We ran RPBE on CsLiSO4 (Pnma) and found that its calculated band gap is 5.0 eV.
When Li2SiO3 (Cmc21) (on the r2SCAN structure) is calculated with G0W0 from PBE, the calculated band gap is 8.6 eV.
When Tl2CeP2S7 (#14) is calculated with PBE, the calculated band gap is 0.2 eV.
As measured, Al0.5In0.5P (alloy, F-43m) has a smallest direct gap of 2.61 eV (film, 6e+17 carriers per cm³, p-type cladding layer in laser structure, photoreflectance). We ran HSE06 on InAlP2 (indium aluminum phosphide) (#122) (at the r²SCAN equilibrium geometry) and found that its calculated band gap is 2.4 eV.
Measurements on PdS2 (Pbca) find a band gap of 0.7 eV. When orthorhombic PdS2 is calculated with HSE06, the calculated band gap is 1.8 eV.
We ran revPBE+D3 on Pr2Te4O11 (#15) (remark: 4f levels left out) and found that its calculated band gap is 3.3 eV.
When BaTi4O9 (Pmmn) is measured, the band gap is 3.7 eV. When BaTi4O9 (barium titanium oxide) (#59) is calculated with HSEsol, the calculated band gap is 4.5 eV.
In the lab, LuFeO3 (Pnma) shows an optical gap of 2.06 eV (taking the gap as direct, at an unstated temperature, from a Tauc plot of absorbance, on a powder). We ran HSE06+D3 on orthorhombic LuFeO3 and found that its calculated band gap is 3.7 eV.
In experiments on Cs2MgGe3Se8 (P212121), the band gap is 2.04 eV (orthorhombic). We ran PBEsol on Cs2MgGe3Se8 (#19) and found that its calculated band gap is 1.5 eV.
Experimentally, V4O7 (P-1) has a band gap of 0.15 eV. We ran r²SCAN with its own U and V on V4O7 (P-1) (on the r2SCAN+U structure) and found that its calculated band gap is 3.0 eV.
In experiments on Tl4PbTe3 (I4/mcm), the band gap is 0.19 eV (tetragonal, single crystal, ellipsometry / UV-vis diffuse reflectance). We ran HSE06 with spin-orbit coupling on Tl4PbTe3 (I4/mcm) (on the r2SCAN+rVV10 structure) and found that its calculated band gap is 0.1 eV.
When CaB6 (Pm-3m) is measured, the band gap is 1.15 eV (cubic hexaboride, single crystal, ARPES combined with RIXS and x-ray absorption). We ran r²SCANh on CaB6 (calcium boride) (#221) and found that its calculated band gap is 0.4 eV.
When antifluorite K2S (after r2SCAN+rVV10 structural relaxation) is calculated with PBE0, the calculated band gap is 4.1 eV.
We ran OFR2 on GaMo4S8 (gallium molybdenum sulfide) (#216) and found that its calculated band gap is 0.0 eV.
As measured, Pb7Bi4Se13 (C2/m) has a band gap of 0.29 eV (monoclinic). When Pb7Bi4Se13 (lead bismuth selenide) (#12) is calculated with HSE06+D3, the calculated band gap is 0.8 eV.
Measurements on CaSnO3 (Pnma) find a band gap of 4.4 eV (powder, diffuse reflectance). When CaSnO3 (Pnma) is calculated with r²SCAN0, the calculated band gap is 5.6 eV.